Simulation summary

Sr₂HfS₄ [Pbam, orthorhombic] by r2SCAN+rVV10 => volume 24.6 Å³ per atom
chalcopyrite CuInSe₂ by r2SCAN => volume 24.6 Å³ per atom [expt.: volume 24.24 Å³/atom (diffraction)]
Y₃Ru₂Au [P4/mmm, tetragonal] by r2SCAN => volume 20.7 Å³ per atom
GaTe [I4/mmm, tetragonal] by PBEsol => volume 24.4 Å³ per atom [expt.: GaTe (C2/m): volume 29.94 Å³/atom (diffraction)]
Pb₁₅MgZr₁₆O₄₈ [Imm2, orthorhombic] by HSE06 => volume 14.5 Å³ per atom
KHoS₂ [R3̄m, rhombohedral] by r2SCAN => volume 25.5 Å³ per atom [expt.: volume 25.39 Å³/atom (303 K, diffraction)]
Cu₂MgSiSe₄ [I4̄, tetragonal] by r2SCAN+rVV10 => volume 21.7 Å³ per atom [expt.: Cu2MgSiSe4 (Pmn21): volume 21.98 Å³/atom (293 K, diffraction)]
Hf₃FeGe₃ [C2/m, monoclinic] by r2SCAN => volume 17.1 Å³ per atom
LaIrIn₄ [Pmma, orthorhombic] by r2SCAN => volume 23.6 Å³ per atom
CdAl₄P₄Se [R3m, rhombohedral] by r2SCAN+rVV10 => volume 21.7 Å³ per atom
Ti2Co12P7 [P-6] by r2SCAN => volume 11.1 Å³ per atom
TaFePd₆ [P4/mmm, tetragonal] by r2SCAN => volume 14.8 Å³ per atom
CoNbO₄ [I4₁md, tetragonal] by r2SCAN+rVV10 => volume 10.1 Å³ per atom [expt.: CoNbO4 (C2/m): volume 11.76 Å³/atom (diffraction)]
LiBa7W8O32 [I-4] by r2SCAN => volume 16.5 Å³ per atom
Ca2Hg7 [P-3m1] by r2SCAN => volume 24.4 Å³ per atom
Pd₃GeP₁₆F₄₈ [R3m, rhombohedral] by r2SCAN+rVV10 => volume 16.6 Å³ per atom